GeSn2N4 (space group P21/m), at 5 GPa by HSE06@PBE → computed Eg (direct) 2.068 eV
AlGaSb2 (space group #8), -0.8% uniaxial strain along [001] by DFT (LDA) (remark: doubtful: the gap is so narrow that the bands may be inverted) → electron band mass 0.08 m0
Ag2ClCu2P (space group #99) by DFT (r2SCAN) (remark: doubtful: it relaxed to a cell whose proportions differ from the given one's by over 8%) → E_f -0.05 eV per atom
Au2Ge2Nd (space group #139) by rSCAN → highest spin moment of any atom 2.918 μB
N2Zr3 (space group #167), +3.6% shear strain between [0001] and [1-100] by PET-OMat-S (machine-learned potential) → total energy per atom referenced to zero strain 5.548 meV atom⁻¹, shear stress 3.372 GPa
Sr2AlNbO6 (space group P4/mmm), +0.75% uniaxial strain along [100] by DFT (r2SCAN) → volume per atom 12.1 Å³ per atom
GePd4Si3 (space group #146) by MACE-MPA-0 (machine-learned potential) → wavenumber of the lowest-lying optical phonon at the Brillouin zone centre (negative if imaginary) 69.28 cm⁻¹
As4Ru (space group #14), -2% biaxial strain in the (100) plane by PET-MAD-S 1.6 (machine-learned potential) → volume per atom 18.5 Å³ per atom
ZnTe (space group F-43m), +1.6% biaxial strain in the (001) plane, other dimensions held by DFT (PBEsol) (remark: doubtful) → static k value 12.1; vs experimental value: unstrained ZnTe (zincblende, F-43m): static permittivity 9.86 (infrared lattice spectra)
CaCl5Cr (space group #15), spins ferromagnetic by DFT (PBEsol) → volume per atom 23.9 Å³ per atom
CuO2Sn, nanosheet by PBE+D3(BJ)+U → computed energy band gap 0.00 eV
HfO4Zr (space group #115), on the lattice of ZrTiO4 by DFT (LDA) → mean nearest-neighbor separation 2.047 Å, mean distance d_avg of the 4 nearest atoms from the Hf site 2.043 Å
SSeSn (space group #12) by PBE0@PBE → computed Eg (direct) 2.347 eV
Fe5Pd (space group #164) by DFT (PBEsol) (remark: not the ground state) → density ρ 8.777 g cm⁻³, mean nearest-neighbor separation 2.561 Å, a-axis lattice constant 2.561 Å, lattice parameter c 25.69 Å, mean distance d_avg of the 12 nearest atoms from the Fe site 2.568 Å
Cu3KO2 (space group #166) by DFT (PBEsol) → Debye temperature ΘD from the average sound velocity 163.0 K
Ba2LaRuO6 (space group R-3) by PW91 (remark: not the ground state) → highest spin moment of any atom 1.967 μB; vs experimental value: Ba2LaRuO6 (P-1): ordered moment 1.96 μB (powder, for Ru, neutron diffraction)